{"compound": "Ba2Ag2Se3", "space_group": "C2/m", "method": "DFT-HSE06", "calculated VBM–CBM gap [eV]": 2.0}
{"compound": "La₂CoRh₂Ni", "space_group": "C2/m", "system": "+1.6% uniaxial strain along [010]", "method": "DFT-HSE06", "calculated VBM–CBM gap [eV]": 0.0}
{"compound": "ordered CdIn₁.₅Ga₀.₅O₄", "space_group": "R-3m", "method": "DFT-HSE06", "calculated VBM–CBM gap [eV]": 2.6}
{"compound": "Mg₂SiO₄", "space_group": "Fd-3m", "method": "DFT-HSE06", "calculated VBM–CBM gap [eV]": 7.0, "experiment": "Mg2SiO4 (forsterite, Pnma): band gap 7.8 eV"}
{"compound": "Cu₂SiCl₆", "space_group": "R3", "method": "HSE06+D3(BJ)", "calculated VBM–CBM gap [eV]": 3.4}
{"compound": "ordered In₀.₆Ga₀.₂Al₀.₂P", "space_group": "R3m", "method": "DFT (LDA)", "calculated VBM–CBM gap [eV]": 0.6}
{"compound": "NbReSe₂Te₂", "space_group": "P3m1", "method": "DFT-HSE06", "calculated VBM–CBM gap [eV]": 0.0}
{"compound": "Sr₃Bi₂Se₆", "space_group": "R-3m", "system": "-0.5% uniaxial strain along [1-100]", "method": "vdW-DF-cx", "calculated VBM–CBM gap [eV]": 0.7}
{"compound": "Al₇As₄Sb₃", "space_group": "R3m", "method": "DFT-HSE06", "calculated VBM–CBM gap [eV]": 1.2, "experiment": "Al7As4Sb3 (alloy, F-43m): band gap 1.64 eV (film, photocurrent spectrum)"}
{"compound": "TiAlB₄", "space_group": "P6/mmm", "system": "1 + 1 superlattice", "method": "DFT-HSE06", "calculated VBM–CBM gap [eV]": 0.0}
{"compound": "ordered BaZr₀.₅Ti₀.₅Se₃", "space_group": "Fm-3m", "method": "DFT-HSE06", "calculated VBM–CBM gap [eV]": 0.3}
{"compound": "WSTe", "space_group": "R3m", "system": "-1% biaxial strain in the (0001) plane", "method": "r2SCAN+D3(BJ)", "calculated VBM–CBM gap [eV]": 0.8}
{"compound": "ordered ZnS₀.₆Se₀.₄", "space_group": "Cm", "method": "BLYP", "calculated VBM–CBM gap [eV]": 1.3}
{"compound": "FeSi", "space_group": "Pm-3m", "system": "-2% biaxial strain in the (110) plane", "method": "DFT-HSE06", "calculated VBM–CBM gap [eV]": 0.0, "experiment": "unstrained FeSi (cubic, P213): band gap 0.06 eV (approximate, below 100 K; gap closes at higher temperature)"}
{"compound": "MgCrO₄", "space_group": "I4₁/amd", "method": "B3LYP", "calculated VBM–CBM gap [eV]": 3.5}
{"compound": "Ca₂ThS₄", "space_group": "Cmmm", "system": "-3% uniaxial strain along [001]", "method": "PBE0+SOC", "calculated VBM–CBM gap [eV]": 3.9}